Calculated properties

We ran optB88-vdW on cubic Ag (Fm-3m) (+1.5% biaxial strain parallel to (111)) and found that its volume is 18.1 Å^3/atom. Experimentally, unstrained Ag (Fm-3m) has a volume of 17.06 Å³/atom (diffraction).